Computed values

tetragonal InPt₂Np₂ in P4/mbm, (100)-oriented surface, 3.8 Å film
functional: MACE-MPA-0 (machine-learned potential)
remark: not the ground state
specific surface energy: 1.22 J m⁻²

tetragonal CaSr₂ in I4/mmm, (110)-oriented surface, 8.7 Å film
functional: r2SCAN meta-GGA
specific surface energy: 0.39 J m⁻²

rhombohedral Mg₂SeTe in R3̄m, (112̄0)-oriented surface, 10.0 Å film
functional: HISS
ionization energy: 5.34 eV

hexagonal CoAuS₂ in P6₃/mmc, (112̄0)-oriented surface, 8.3 Å film
functional: HSE06 hybrid DFT
calculated lowest direct band-gap energy E_dir: 1.288 eV

monoclinic CoSeBr in C2/m
functional: mBEEF
remark: doubtful: it includes the strain energy of another functional's geometry
heat of formation: -0.50 eV atom⁻¹

trigonal AlSiCN in P3m1, (112̄0)-oriented surface, 7.7 Å film
functional: WC
electron affinity (EA): 3.28 eV

tetragonal CoTiGe₂ in P4/nmm, (100)-oriented surface, 9.2 Å film
functional: DFT (PBEsol)
specific surface energy: 1.92 J m⁻²

rhombohedral SnCaO₃ in R3̄
functional: RS-DDH
calculated maximum gap around the Fermi energy: 5.843 eV
calculated highest occupied to lowest unoccupied eigenvalue gap: 5.843 eV
measured: band gap = 4.4 eV (powder, optical absorption)

orthorhombic TiHfSe₄ in Imma, (110)-oriented surface, 7.7 Å film
functional: vdW-DF-cx
electron affinity (EA): 5.24 eV

orthorhombic B₈P₆SbAs in Amm2
functional: HSE06 hybrid DFT
hole eff. mass (directional harmonic avg.): 0.276 m₀
energy relative to the composition-weighted average of B₄P₃As and B₄P₃Sb in their I4̄2m forms: 7.488 meV atom⁻¹

monoclinic BiGaCdTe in Cm
functional: r2SCAN meta-GGA
compression modulus: 41 GPa

orthorhombic Sn₄CuNiCa₂ in Amm2, (010)-oriented surface, 8.7 Å film
functional: BEEF-vdW
work function Φ: 3.88 eV

Y6PdCu5 in Cmmm, Mn substituting for Cu (site 2 of 3), 1 in 15
functional: PET-OMat-S (machine-learned potential)
substitutional energy: 0.99 eV

FeC6N6H8O2 in C2/m, Si substituting for N (next to 2 C), 1 in 12
functional: MGGAC
calculated maximum gap around the Fermi energy: 0.551 eV
calculated highest occupied to lowest unoccupied eigenvalue gap: 0.085 eV

tetragonal Ga₂NiRhSr in I4̄m2, neutral Sr-on-Rh antisite, 25-atom cell, from the pure elements
functional: r²SCAN+SOC
remark: doubtful: it includes the strain energy of another functional's geometry
E_form: 4.01 eV

orthorhombic BeGeN₂ in Pna2₁, (010)-oriented surface, 5.9 Å film
functional: DFT (PBEsol)
specific surface energy: 2.05 J m⁻²

hexagonal Pd₆HfSc in P6₃/mmc, neutral Pd vacancy (site 1 of 2), 32-atom cell, from the pure elements
functional: r²SCAN+SOC
remark: doubtful: it includes the strain energy of another functional's geometry
E_form: 1.90 eV

triclinic HgAg₂GeSOTe₂ in P1
functional: r2SCAN meta-GGA
remark: doubtful: it relaxed to a cell whose proportions differ from the given one's by over 8%
V/N: 24.4 Å^3/atom

hexagonal AlWNb₂C₂ in P6₃mc, neutral C vacancy (next to 3 Nb and 3 W), 48-atom cell
functional: optB88-vdW
electronic density of states near the Fermi level (within about 0.4 eV): 0.387 states/eV per atom

monoclinic Zn₃Mg₃S₅Se in Cm
functional: mTASK
average electron effective mass: 0.31 m₀

Cr2Co3Ni3 in Pmmm, Mn substituting for Ni (next to 6 Co, 4 Cr and 2 Ni), 1 in 12
functional: DFT (PBEsol)
remark: doubtful
electronic density of states near the Fermi level (within about 0.4 eV): 1.167 states/eV per atom
spin polarization near EF: 58.81 %
net spin magnetisation per cell: 2.22 μB
largest atomic spin magnetic moment: 1.877 μB

A15 Nb₃Ge, Sc replacing Ge, 1 in 8
functional: BEEF-vdW
electronic density of states near the Fermi level (within about 0.4 eV): 1.030 states/eV per atom

orthorhombic Br₄ICl₃ in Imm2
functional: rev-vdW-DF2
V/N: 30.2 Å^3/atom

Ti4CoGe3 in I4/mcm, (101) surface, 6.6 Å film
functional: HISS
work function Φ: 3.80 eV